Calculated properties

Experimentally, AlPO4 (P3221) has a formation enthalpy of -1734 kJ/mol (298.15 K, HF solution calorimetry of Juza et al.). According to r²SCAN+rVV10, AlPO4 (C2) has an E_form of -2.85 eV atom⁻¹. According to r²SCAN, TaNS (Pmmn) has an E_form of -1.18 eV atom⁻¹. At the r²SCAN+rVV10 level, PtSe (P42/mmc) shows an E_form of -0.33 eV atom⁻¹. At the r²SCAN level, Al4GeC2 (R-3m) shows an E_form of 0.11 eV atom⁻¹. At the r²SCAN level, Ba2HfNbTe6 (barium hafnium niobium telluride) (P21/c) shows an E_form of -1.24 eV atom⁻¹. According to r²SCAN, Cu2NbO3 (P4/nmm) has an E_form of -1.46 eV atom⁻¹. According to HSEsol, Li3In3Sn5 (P-43m) has an E_form of -0.22 eV atom⁻¹. According to r²SCAN, SrSnNbN3 (strontium tin niobium nitride) (P2/c) has an E_form of -0.89 eV atom⁻¹. According to r²SCAN+U, SrCuFeO3 (strontium copper iron oxide) (Cmce) has an E_form of -1.90 eV atom⁻¹. At the HSE level, Li6Tc3N6HF2 (P63/mmc) shows an E_form of -1.04 eV atom⁻¹. At the r²SCAN+rVV10 level, BiAsS3 (Pnma) shows an E_form of -0.27 eV atom⁻¹. According to r²SCAN, Zr4V3CrAs4 (Pmmm) has an E_form of -0.93 eV atom⁻¹.